PtRh2Cd6 (space group P-3m1, no. 164) by HSE06 → calculated bandgap 0.00 eV
Ga5NP2As2 (space group R3m, no. 160), with the lattice vectors of Al5NP2As2 by PBEsol → calculated bandgap 0.00 eV
Zn4BeMgS6 (space group Cm, no. 8) by r2SCANh → calculated bandgap 3.89 eV
Pt9FeW2 (space group P4/mmm, no. 123) by r2SCAN → calculated bandgap 0.00 eV
Al4Se4TeS (space group Pmm2), +1.5% biaxial strain in the (100) plane by HSE06 → calculated bandgap 3.22 eV
Ca3GeO (space group Imma), -1% uniaxial strain along [100] by HSE06 → calculated bandgap 0.59 eV; vs measured: unstrained Ca3GeO (Imma): band gap = 0.8 eV (powder, diffuse reflectance)
InGaAl2Sb4 (space group P222), +3.38% shear strain between [010] and [100] by HSE06 → calculated bandgap 0.00 eV
AgCuAl2S4 (space group I-42m), at 20 GPa by PBEsol → calculated bandgap 1.77 eV
Sc2Si4O11 (space group P-1, no. 2), ε_[100] = -1.6%, uniaxial by GW (G₀W₀@HSE06) → calculated bandgap 7.65 eV
C4HN5 (space group P21/c, no. 14) by DD-r2SCANH → calculated bandgap 6.90 eV
α-CO (space group P213, no. 198), uniaxial strain ∥ [001]: -3.6%, transverse dimensions constant by DD-RSH-CAM (remark: doubtful: the cells may differ in a second way, such as a distortion that only some of them made, so their differences needn't come from the stated change) → calculated bandgap 12.58 eV
Ta2NiCl12 (space group P-1, no. 2), ε_[100] = -1.2%, uniaxial by evGW0@r2SCAN → calculated bandgap 4.63 eV
GaB2NAs2 (space group P3m1) by HSE06 → calculated bandgap 0.83 eV
SnCu4Sb (space group P4mm, no. 99) by HSE06 → calculated bandgap 0.00 eV
Mg6Te5Se (space group C2/m, no. 12), +3.6% shear deformation between [001] and [010] by revTPSS → calculated bandgap 0.57 eV
Ni2La3Ge2 (space group Immm, no. 71) by HSE03+SOC → calculated bandgap 0.00 eV
Mo3TiN4 (space group P2/m, no. 10), (001)-plane biaxial strain: +4.5% by PBEsol → calculated bandgap 0.00 eV
Mg6SeS2Te3 (space group P31m, no. 157), +1% biaxial strain in (0001), no Poisson relaxation by PBEsol → calculated bandgap 1.53 eV
Mo3Ru3AgAl (space group Pmm2) by SOGGA → calculated bandgap 0.00 eV
InKBr3 (space group R3, no. 146), with the lattice vectors of KInCl3 by r2SCAN → calculated bandgap 1.01 eV
Al3Mn3SiGe2 (space group Aem2, no. 39) by PBEsol0 → calculated bandgap 2.72 eV
Ti3SiB (space group Cmcm, no. 63), pressure: 2 GPa by HSE06 → calculated bandgap 0.00 eV
Ti2Si2MoC5 (space group P3m1, no. 156), ordered P3m1 structure with 12% unlike-atom pairs by BLYP → calculated bandgap 0.00 eV
thiospinel Rh2NiS4 by HSE06 → calculated bandgap 0.00 eV